DFT (PBEsol) gives Al2 Ba1 (space group Fd-3m) a density of states within about 0.2 eV of the Fermi energy of 0.564 states/eV per atom, a G_VRH of 33.68 GPa, a Young's modulus E in the Hill approximation of 81.47 GPa, a second-order elastic constant C11 of 90.42 GPa, a second-order elastic constant C12 of 24.85 GPa and a second-order elastic constant C44 of 34.29 GPa. PET-OMat-S (machine-learned potential) gives MnFe2CoNi8 (space group Pmm2) a minimum optical phonon frequency ω_min at the Γ point (imaginary modes negative) of 111.3 1/cm. Experimentally, unstrained Lu1 Ni5 (P6/mmm) has a = 4.832 Å. DFT (PBE) predicts that Lu1 Ni5 (space group P6/mmm) (-1% uniaxial deformation along [1-100]) has an a of 4.808 Å, a c of 3.965 Å, a volumetric mass density of 9.734 g/cm³, a mean NN distance of 2.469 Å, a shortest bond length from Lu to its first coordination sphere of 2.770 Å and a largest Lu–ligand distance in the first coordination shell of 3.135 Å. In experiments on MgO (Fm-3m), the shear modulus is 130.8 GPa and the Young's modulus is 310 GPa (ceramic, 298 K). DFT (PBEsol) predicts that magnesium oxide (MgO) (space group P42/mnm) has a G_VRH of 33.63 GPa, a Young's modulus E in the Hill approximation of 91.56 GPa, a second-order elastic constant C11 of 117.3 GPa, a second-order elastic constant C12 of 97.37 GPa and a second-order elastic constant C13 of 97.15 GPa. CHGNet 0.3.0 (machine-learned potential) gives titanium (Ti) (space group I4/mmm) a total-energy difference E − E_P6/mmm of -17.49 meV atom⁻¹. DFT (PBEsol) gives Al2 La1 O6 Y1 (space group R32) an average electron effective mass of 1.27 m₀. r2SCAN meta-GGA gives Co1 Ru1 (space group Cmcm) a density of states within about 0.2 eV of the Fermi energy of 1.223 states/eV per atom. PBE+rVV10L predicts that Ag5 Ir5 Na1 Y1 (space group Cmm2) has a density of states within about 0.4 eV of the Fermi energy of 0.633 states/eV per atom. HSE06@PBE gives Bi1 Li2 Nb1 O6 (space group R-3) (external pressure of 6 GPa) a calculated bandgap energy of 3.03 eV. MS2 predicts that B2NSb (space group P-6m2) has a calculated bandgap energy of 0.00 eV. As measured, unstrained Ge (Fd-3m) has a volume of 22.64 Å³/atom (298 K, diffraction). GFN1-xTB (tight binding) gives 4H-Ge (space group P63/mmc) (+1% biaxial strain in the (0001) plane) a volume per atom of 24.7 Å³ per atom. DFT (PBEsol) predicts that F4 Nb1 S2 Ta1 (space group P4/mmm) (-1% uniaxial deformation along [100]) has a c of 9.350 Å, a volumetric mass density of 4.522 g/cm³, a mean NN distance of 2.089 Å, a shortest bond length from Nb to its first coordination sphere of 2.005 Å, a largest Nb–ligand distance in the first coordination shell of 2.027 Å and an avg. transverse strain ε_T of 0.059 %. DFT (PBE) predicts that Al3 Fe1 La4 O12 (space group Im-3m) (biaxial ε_∥ = +1.2%, (001) plane) (remark: doubtful) has a shortest bond length from Al to its first coordination sphere of 1.878 Å, a largest Al–ligand distance in the first coordination shell of 1.934 Å and a strain perpendicular to the (001) plane of -1.026 %. DFT (PBEsol) gives Ge3 O8 Si1 (space group R-3) (biaxial ε_∥ = +1.2%, (0001) plane) a static dielectric constant κ of 19.8. PET-MAD-S 1.6 (machine-learned potential) predicts that Cd1 Cl4 Zn1 (space group I-4) (biaxial ε_∥ = -1%, (100) plane) has an E_strain of 0.230 meV atom⁻¹ and a mean biaxial stress (tension positive) of -0.140 GPa. PET-MAD-S 1.6 (machine-learned potential) gives HfTiGe2 (space group Cmmm) a volume per atom of 17.2 Å³ per atom.